Computed values

We ran HSE06 on AgIn₅S₄Se₄ in P-42m, #111 and found that its theoretical maximum bandgap in the neighbourhood of the Fermi energy is 1.207 eV and its theoretical energy gap between occupied and unoccupied states is 1.207 eV.
We ran DD-r2SCANH on Ti-site In in BaAg₂TiF₈ in P2/m, #10 (on 1 of 4 sublattice sites) and found that its theoretical maximum bandgap in the neighbourhood of the Fermi energy is 4.209 eV, its theoretical energy gap between occupied and unoccupied states is 1.018 eV, its cell spin magnetic moment is 1 μ_B and its largest on-site spin moment is 0.165 μ_B.
We ran HSE06 on a neutral O self-interstitial in PbPoMnO₆ in P312, #149 (27 atoms per supercell) (remark: doubtful) and found that its theoretical maximum bandgap in the neighbourhood of the Fermi energy is 1.044 eV.
We ran RS-DDH on Se-site As in ordered CaSe₀.₅Te₀.₅ in P4/mmm, #123 (25% As-doped) and found that its theoretical maximum bandgap in the neighbourhood of the Fermi energy is 1.150 eV, its theoretical energy gap between occupied and unoccupied states is 0.000 eV and its cell spin magnetic moment is 1 μ_B.
We ran HSE06 on Au substituting for Sn in chalcopyrite ZnSnAs2 in I-42d (10% Au) (remark: doubtful: the moment doesn't fit the electron count, so bands are partly filled on this k-mesh) and found that its theoretical maximum bandgap in the neighbourhood of the Fermi energy is 0.285 eV, its theoretical energy gap between occupied and unoccupied states is 0.000 eV, its cell spin magnetic moment is 0.750 μ_B and its largest on-site spin moment is 0.109 μ_B. In experiments on undoped ZnSnAs2 (I-42d), the band gap is 0.7 eV.
We ran HSE06 on a neutral missing K atom in scheelite-type potassium perrhenate (24 atoms per supercell) and found that its theoretical maximum bandgap in the neighbourhood of the Fermi energy is 4.744 eV, its theoretical energy gap between occupied and unoccupied states is 0.238 eV, its cell spin magnetic moment is 1 μ_B and its largest on-site spin moment is 0.228 μ_B.
We ran r2SCAN+rVV10 on Re₃Cl₈F in Cm, #8 (dopants on mutually distant sites) and found that its theoretical maximum bandgap in the neighbourhood of the Fermi energy is 0.992 eV and its theoretical energy gap between occupied and unoccupied states is 0.992 eV.
We ran OFR2 on a neutral Ga-on-Sb antisite defect (site 3 of 8) in ordered Ga₀.₁₂₅Al₀.₈₇₅Sb in Cm, #8 (32 atoms per supercell) and found that its theoretical maximum bandgap in the neighbourhood of the Fermi energy is 0.886 eV and its theoretical energy gap between occupied and unoccupied states is 0.000 eV.
When Zr substituting for Bi in CaBi2O4 in C2/m (1 in 8) is calculated with PBEsol, the theoretical maximum bandgap in the neighbourhood of the Fermi energy is 1.612 eV and the theoretical energy gap between occupied and unoccupied states is 0.000 eV.
We ran DD-RSH-CAM on a neutral missing Ga atom (site 2 of 3) in Sc₄InGa₃N₈ in P3m1, #156 (48 atoms per supercell) (remark: doubtful: the cells may differ in a second way, such as a distortion that only some of them made, so their differences needn't come from the stated change) and found that its theoretical maximum bandgap in the neighbourhood of the Fermi energy is 0.467 eV and its theoretical energy gap between occupied and unoccupied states is 0.412 eV.
When Sb-site As in InAlPSb in P222₁, #17 (6.25% As-doped) is calculated with GW (G₀W₀@r2SCAN) (remark: doubtful: differences from other cells or methods may come from unequal k-meshes, smearings or other settings), the theoretical maximum bandgap in the neighbourhood of the Fermi energy is 0.908 eV and the theoretical energy gap between occupied and unoccupied states is 0.908 eV.
We ran r2SCAN+D4 on Zn4STe3 in Cm and found that its theoretical maximum bandgap in the neighbourhood of the Fermi energy is 1.308 eV and its theoretical energy gap between occupied and unoccupied states is 1.308 eV.
When Ge-site Ga in MgAg₂GeS₄ in I-4, #82 (on 1 of 5 sublattice sites) is calculated with HSE06, the theoretical maximum bandgap in the neighbourhood of the Fermi energy is 2.353 eV and the theoretical energy gap between occupied and unoccupied states is 0.000 eV.
When YScCu₂O₄ in P-3m1, #164 is calculated with HSE06, the theoretical maximum bandgap in the neighbourhood of the Fermi energy is 3.757 eV and the theoretical energy gap between occupied and unoccupied states is 3.757 eV.
When a neutral Ni-on-vanadium antisite defect in NiV₂F₁₂ in P-1, #2 (45 atoms per supercell) is calculated with DD-r2SCANH (remark: doubtful), the theoretical maximum bandgap in the neighbourhood of the Fermi energy is 1.855 eV.
When In-site Mn in WZ indium phosphide (on 1 of 18 sublattice sites) is calculated with r2SCAN, the theoretical maximum bandgap in the neighbourhood of the Fermi energy is 0.916 eV and the theoretical energy gap between occupied and unoccupied states is 0.000 eV. Experiment gives InP (P63mc) a band gap of 1.42 eV (nanostructure, 300 K, photoluminescence).
When the neutral O interstitial in RbAgSiF₆ in P312, #149 (27 atoms per supercell) is calculated with HSE06, the theoretical maximum bandgap in the neighbourhood of the Fermi energy is 3.115 eV, the theoretical energy gap between occupied and unoccupied states is 1.754 eV, the cell spin magnetic moment is 2 μ_B and the largest on-site spin moment is 1.022 μ_B.
When Li₆NCl₃ in P-3m1, #164 is calculated with DSH, the theoretical maximum bandgap in the neighbourhood of the Fermi energy is 4.394 eV and the theoretical energy gap between occupied and unoccupied states is 4.394 eV.
When F-site Br (site 1 of 4) in MgAu₂F₈ in P2₁/c, #14 (on 1 of 32 sublattice sites) is calculated with r2SCAN+D3(BJ), the theoretical maximum bandgap in the neighbourhood of the Fermi energy is 1.793 eV and the theoretical energy gap between occupied and unoccupied states is 1.793 eV.
When KAlS₂ in C2/c, #15 is calculated with HSE06, the theoretical maximum bandgap in the neighbourhood of the Fermi energy is 4.556 eV and the theoretical energy gap between occupied and unoccupied states is 4.556 eV.
We ran HSE06 on Se-site S (4-fold site) in Ag₂SiSe₃ in P2₁/c, #14 (on 1 of 12 sublattice sites) and found that its theoretical maximum bandgap in the neighbourhood of the Fermi energy is 1.788 eV and its theoretical energy gap between occupied and unoccupied states is 1.788 eV.
When a neutral Se vacancy (site 2 of 5) in Cd8S2Se5Te in Cm (32-atom cell) is calculated with HSE06, the theoretical maximum bandgap in the neighbourhood of the Fermi energy is 1.489 eV and the theoretical energy gap between occupied and unoccupied states is 1.489 eV.
We ran LAK on V substituting for Ge in half-Heusler TiPtGe in F-43m (12.5% V) and found that its theoretical maximum bandgap in the neighbourhood of the Fermi energy is 0.602 eV and its theoretical energy gap between occupied and unoccupied states is 0.000 eV.
We ran r2SCAN0 on a neutral missing O atom (site 2 of 3) in Mn₄SnO₈ in C2/m, #12 (26 atoms per supercell) (remark: not the ground state; doubtful: the cell, or its vacuum, may be too small for this result) and found that its theoretical maximum bandgap in the neighbourhood of the Fermi energy is 3.315 eV and its theoretical energy gap between occupied and unoccupied states is 3.315 eV.